| Formula | Symmetry | Case | experimental value | Theory | Result |
|---|---|---|---|---|---|
| SbFeO2F2 | C2/c | +2% biaxial strain in the (100) plane | SbFeO2F2 (C2/c): a = 11.913, b = 4.96, c = 5.5 Å (single crystal, 293 K, single-crystal X-ray diffraction, on the paper's own axes) | r2SCAN | unit-cell parameter a 11.78 angstrom; b lattice parameter 5.077 angstrom; unit-cell parameter c 5.600 angstrom; density ρ 5.051 g cm⁻³; mean NN distance 1.967 angstrom; d<sub>min</sub>(F–first shell) 1.991 angstrom |
| Co2P | Pnma | -2.25% uniaxial strain along [001] | Co2P (Pnma): a = 5.646, b = 3.513, c = 6.608 Å (diffraction, on the paper's own axes); unstrained Co2P (Pnma): density = 7.55 g/cm³ (X-ray) | PBEsol | unit-cell parameter a 5.476 angstrom; b lattice parameter 3.490 angstrom; unit-cell parameter c 6.385 angstrom; density ρ 8.102 g cm⁻³; mean NN distance 2.136 angstrom; d<sub>min</sub>(P–first shell) 2.101 angstrom |
| Ba2ZrHfO6 | P4/mmm | at 8 GPa | - | PBEsol | unit-cell parameter a 5.817 angstrom; unit-cell parameter c 4.112 angstrom; density ρ 7.642 g cm⁻³; mean NN distance 2.222 angstrom; ⟨d<sub>NN</sub>⟩ (Hf site, 6-fold coordination) 2.050 angstrom |
| CaB2VO6 | P-1 | - | - | PBE+U | unit-cell parameter a 4.794 angstrom; b lattice parameter 4.811 angstrom; unit-cell parameter c 5.946 angstrom |
| Co-Ni-Cu-Zn compound Co<sub>3</sub>NiCu<sub>3</sub>Zn | P-6m2 | at a pressure of 6 GPa | - | PBEsol | unit-cell parameter a 4.928 angstrom; unit-cell parameter c 4.098 angstrom; density ρ 9.469 g cm⁻³; mean NN distance 2.443 angstrom; d<sub>min</sub>(Cu–first shell) 2.434 angstrom; longest Cu–X distance (X = first-shell neighbor) 2.505 angstrom |
| CoNiB<sub>2</sub> (cobalt nickel boride) | Pmn2<sub>1</sub> | under uniaxial strain of -0.5% in the [100] direction | - | PBE | unit-cell parameter a 2.969 angstrom; b lattice parameter 5.444 angstrom; unit-cell parameter c 3.920 angstrom; density ρ 7.298 g cm⁻³; mean NN distance 1.954 angstrom; d<sub>min</sub>(Co–first shell) 2.093 angstrom |
| stannite-type copper manganese tin sulfide | - | - | a = 5.517, c = 10.806 Å (single crystal, 300 K, single-crystal neutron diffraction), density = 4.343 g/cm³ (tetragonal, X-ray density) | PBEsol | unit-cell parameter a 5.428 angstrom; unit-cell parameter c 10.70 angstrom; density ρ 4.520 g cm⁻³; mean NN distance 2.311 angstrom |
| ordered CaW<sub>0.5</sub>Mo<sub>0.5</sub>O<sub>4</sub> | C2 | -1% (010) biaxial strain | - | PBE | unit-cell parameter a 11.33 angstrom; b lattice parameter 6.661 angstrom; unit-cell parameter c 4.921 angstrom; density ρ 4.756 g cm⁻³; mean NN distance 1.910 angstrom; d<sub>min</sub>(O–first shell) 1.762 angstrom |
| LiFeSiO<sub>4</sub> | Pnma | - | - | PBE+U | unit-cell parameter a 10.19 angstrom; b lattice parameter 5.857 angstrom; unit-cell parameter c 4.796 angstrom |
| Pt | Fm-3m | - | a = 3.924 Å (cubic), density = 21450 kg/m³ (cubic, 293 K) | PBEsol | unit-cell parameter a 3.918 angstrom; density ρ 21.54 g cm⁻³; mean NN distance 2.771 angstrom; d<sub>min</sub>(Pt–first shell) 2.771 angstrom; longest Pt–X distance (X = first-shell neighbor) 2.771 angstrom |
| ordered W<sub>0.5</sub>Mo<sub>0.5</sub>S<sub>1.5</sub>Se<sub>0.5</sub> | P3m1 | - | - | PBE+D3(BJ) | unit-cell parameter a 3.182 angstrom; unit-cell parameter c 12.24 angstrom; density ρ 7.040 g cm⁻³; mean NN distance 2.426 angstrom |
| lonsdaleite (carbon) | P6<sub>3</sub>/mmc | -0.8% (0001) biaxial strain | unstrained C (P63/mmc): a = 2.518, c = 4.178 Å (polycrystal, XRD); unstrained C (pyrolytic carbon): density = 2.21 g/cm³ | PBE | unit-cell parameter a 2.493 angstrom; unit-cell parameter c 4.183 angstrom; density ρ 3.544 g cm⁻³; mean NN distance 1.532 angstrom; d<sub>min</sub>(C–first shell) 1.532 angstrom; longest C–X distance (X = first-shell neighbor) 1.566 angstrom |